r2SCAN meta-GGA run on MgPt3 in I4/mmm, tetragonal finished: formation enthalpy = -0.60 eV per atom [expt.: MgPt3 (Pm-3m): formation enthalpy = -178 kJ/mol (powder, 298 K, solution calorimetry in tin)]
r2SCAN meta-GGA run on GePd4Sb3Sr2 in P-4m2, tetragonal finished: formation enthalpy = -0.80 eV per atom
r2SCAN meta-GGA run on AlTa6W in Pm-3, cubic finished: formation enthalpy = -0.11 eV per atom
r²SCAN+rVV10 run on Br5Cs2FRe in I4mm, tetragonal finished: formation enthalpy = -1.50 eV per atom
r²SCAN+rVV10 run on MnTeS in P2/m finished: formation enthalpy = -0.60 eV per atom
r2SCAN meta-GGA run on Ag2PtY8 in C2/m, monoclinic finished: formation enthalpy = -0.34 eV per atom
r2SCAN meta-GGA run on AsO7Sc3 in R3m, rhombohedral finished: formation enthalpy = -3.04 eV per atom
r2SCAN meta-GGA run on YFe4Al in F-43m finished: formation enthalpy = -0.02 eV per atom
r2SCAN meta-GGA run on Ge6La3Pt4 in P21/m, monoclinic finished: formation enthalpy = -1.02 eV per atom
r2SCAN meta-GGA run on CoPPa in P-3m1, trigonal finished: formation enthalpy = -1.09 eV per atom
r2SCAN meta-GGA run on Ag2Ga8Pd3 in P2/m, monoclinic finished: formation enthalpy = -0.24 eV per atom
r2SCAN meta-GGA run on AlMgScZr in F-43m, cubic finished: formation enthalpy = -0.24 eV per atom
r2SCAN meta-GGA run on Ag7S2Se2 in Cm, monoclinic finished: formation enthalpy = -0.09 eV per atom
r2SCAN meta-GGA run on Mn2MoNSn in P4/mmm, tetragonal finished: formation enthalpy = -0.24 eV per atom
r²SCAN+rVV10 run on NaTlInCl3 in P21/m finished: formation enthalpy = -1.40 eV per atom
r2SCAN meta-GGA run on Ba3ErNp2O9 in Cm, monoclinic finished: formation enthalpy = -3.45 eV per atom
r²SCAN+rVV10 run on Ag7Br12K in Im-3, cubic finished: formation enthalpy = -0.52 eV per atom
r²SCAN+U run on Cr2NiO8Sr in R-3, rhombohedral finished: formation enthalpy = -1.97 eV per atom
r²SCAN+rVV10 run on C16H15N3O2S in P-1, triclinic finished: formation enthalpy = -0.07 eV per atom
r2SCAN meta-GGA run on Rh6Sb4Sc in P-6m2, hexagonal finished: formation enthalpy = -0.56 eV per atom
r²SCAN+U run on CaFe4O16P4 in P1, triclinic finished: formation enthalpy = -2.30 eV per atom
r2SCAN meta-GGA run on Ge4La2MgPd3 in P-4m2, tetragonal finished: formation enthalpy = -0.84 eV per atom
r²SCAN+rVV10 run on trigonal Se in P3121 finished: formation enthalpy = 0.00 eV per atom [expt.: Se (amorphous, vitreous): formation enthalpy = 5 kJ/mol (298 K, relative to gray Se)]
r2SCAN meta-GGA run on In2Ni9Y in R-3m, rhombohedral finished: formation enthalpy = -0.19 eV per atom
r2SCAN meta-GGA run on CaAu3Bi in Cmcm finished: formation enthalpy = -0.43 eV per atom
r2SCAN meta-GGA run on Mg2CuAl3 in P63/mmc finished: formation enthalpy = -0.12 eV per atom
r2SCAN meta-GGA run on CuIn2Pd5 in Pbam, orthorhombic finished: formation enthalpy = -0.47 eV per atom
r2SCAN meta-GGA run on Y(CH3ON)2(HCO2)3 in C2, monoclinic finished: formation enthalpy = -1.06 eV per atom
r2SCAN meta-GGA run on In4LaSr in Imm2, orthorhombic finished: formation enthalpy = -0.61 eV per atom
r2SCAN meta-GGA run on Nb4ZnC3 in P63/mmc finished: formation enthalpy = -0.58 eV per atom
r2SCAN meta-GGA run on Fe2Co3Al in Cmmm finished: formation enthalpy = -0.32 eV per atom
r2SCAN meta-GGA run on Au10Cd3Y4 in Cmce, orthorhombic finished: formation enthalpy = -0.74 eV per atom